Calculated properties

When Ga2AsBi (P-4m2) (at 0.5 GPa) is calculated with SCAN, the atomic volume is 22.3 Å3/atom.
We ran DFT (PBEsol) on calcium subnitride (R-3m) and found that its atomic volume is 22.9 Å3/atom. In the lab, it shows a volume of 24.02 Å³/atom (298 K, diffraction).
When ordered Sn0.25Si0.75O2 (C2/m) is calculated with rigid-ion Morse (force field), the atomic volume is 9.2 Å3/atom.
We ran DFT (PBEsol) on Ga2NSb (P3m1) and found that its atomic volume is 18.0 Å3/atom.
We ran PET-OMAD-S (machine-learned potential) on Sn2ZnCdO6 (R3) (-0.8% isotropic strain within the (0001) plane) and found that its atomic volume is 12.1 Å3/atom.
We ran PET-OMat-S (machine-learned potential) on TiWAgCu (P4mm) and found that its atomic volume is 15.6 Å3/atom.
When Sn4CoTh (Cmcm) is calculated with DFT (PBEsol) (remark: doubtful: it relaxed to a cell whose proportions differ from the given one's by over 8%), the atomic volume is 22.5 Å3/atom.
When In2NiCuAg4 (Pmm2) is calculated with DFT (PBE), the atomic volume is 17.2 Å3/atom.
When ordered Hf0.6Zr0.4N (R-3m) (-0.5% isotropic strain within the (0001) plane) is calculated with vdW-DF-C09, the atomic volume is 11.6 Å3/atom.
We ran rigid-ion Morse (force field) on ordered Sn0.5Si0.5O2 (P2) (uniaxially strained by +1.5% along [010]) and found that its atomic volume is 16.3 Å3/atom.
We ran DFT (PBEsol) on La4ZnAs4O (P-43m) (+3% biaxial strain in the (001) plane) and found that its atomic volume is 25.4 Å3/atom.
When cubic tripotassium antimonide (Fm-3m) (at 3 GPa) is calculated with r2SCAN meta-GGA, the atomic volume is 32.7 Å3/atom. In the lab, K3Sb (Fm-3m) at ambient pressure shows a volume of 38.29 Å³/atom (diffraction).
When ZrWO5 (Pmn21) (+2.4% biaxial strain in the (010) plane) is calculated with PET-OMAD-S (machine-learned potential), the atomic volume is 14.8 Å3/atom.
We ran r2SCAN meta-GGA on ordered In0.5Al0.5Sb (R3m) and found that its atomic volume is 32.2 Å3/atom.
When FePt (C2/m) is calculated with PET-OMat-S (machine-learned potential), the atomic volume is 13.0 Å3/atom. In experiments on FePt (P4/mmm), the volume is 13.70 Å³/atom (diffraction).
We ran r2SCAN+rVV10 on AlInBN3 (P3m1) and found that its atomic volume is 10.5 Å3/atom.